Simulation summary

Formula; Space group; Case; lab value; Theory; Remark; Result
polar orthorhombic (Pca21) HfO₂ with Ca on 6.25% of the cation sites and compensating vacancies on 3.12% of the O sites; -; (001) growth plane, 0% biaxial strain, disorder represented by a single quasi-random Hf₃₀Ca₂O₆₂ supercell; -; r²SCAN; not checked against measurements; "lattice constant a 5.257 Å; lattice constant b 5.034 Å; lattice constant c 5.100 Å"
polar orthorhombic (Pca21) ZrO2 with S on 3.12% of the anion sites; -; σ = 0, Zr₃₂O₆₂S₂ supercell; -; LDA; not checked against measurements; "lattice constant a 5.245 Å; lattice constant b 5.050 Å; lattice constant c 5.039 Å"
polar orthorhombic (Pca21) ZrO₂ with La on 6.25% of the cation sites and compensating vacancies on 1.56% of the O sites; -; zero external stress, random alloy modelled by one Zr₃₀La₂O₆₃ SQS; -; r²SCAN+rVV10; not checked against measurements; "lattice constant a 5.300 Å; lattice constant b 5.087 Å; lattice constant c 5.129 Å"
rutile TiO2 with 2 Sc for Ti and 2 F for O in 8 formula units; -; lowest arrangement found, stress-free, space group P1, the ideal rutile cell's axes a ≤ b; -; LDA; not checked against measurements; "lattice constant a 4.599 Å; lattice constant b 4.602 Å; lattice constant c 2.995 Å; volume per formula unit 31.69 Å³; largest deviation of a cell angle from 90° 0.3 degrees"
Ca-substituted wurtzite ZnO (25% cation-site substitution); -; (0001) growth plane, +1% biaxial strain, disorder represented by a single quasi-random Zn₃₆Ca₁₂O₄₈ supercell; -; PBEsol; not checked against measurements; "lattice constant a 3.399 Å; lattice constant c 5.161 Å"
Heusler ScCu2Ga; Fm-3m; -; a = 6.158 Å (diffraction); PBEsol; -; lattice constant a 6.097 Å
polar orthorhombic (Pca21) ZrO₂ with Dy on 12.5% of the cation sites and compensating vacancies on 3.12% of the O sites; -; zero external stress, random alloy modelled by one Zr₂₈Dy₄O₆₂ SQS; -; HSE06; "not checked against measurements; a more distorted form of the stress-free polar phase is lower"; "lattice constant a 5.287 Å; lattice constant b 5.103 Å; lattice constant c 5.156 Å"
B3 (zinc blende) AlN containing 6.25 at.% substitutional Zn (cation-site basis) and 2.08% compensating V_N (N-site basis); -; zero external stress, random alloy modelled by one Al₄₅Zn₃N₄₇ SQS; -; PBEsol; not checked against measurements; lattice constant a 4.396 Å